Computed values

[r2SCAN+U] orthorhombic Ba3CoRu2O9 (110) [Cmcm], terminated by half a layer of Ba2Co2, with O beneath: local moment on the cobalt atoms nearest the surface = 2.30 Bohr magnetons, local moment on the ruthenium atoms nearest the surface = 1.38 Bohr magnetons
[r2SCAN+rVV10] monoclinic CCPS [P21/c]: cell volume per atom = 19.7 Å^3/atom [measured: CuCrP2S6 (Pc): volume = 19.53 Å³/atom (diffraction)]
[r2SCAN] 4H-Ge [P63/mmc], (0001) surface, ending in Ge over Ge, pattern: 1 of 2 that end so: surface energy γ = 1.35 J m⁻² [measured: Ge (Fd-3m): surface energy = 1.06 J/m² ({111} implied)]
[HSE06] LaYO3 [Ibca], (111) surface, ending in 2 O over O, from the bulk band edges: electron affinity χ = 0.98 eV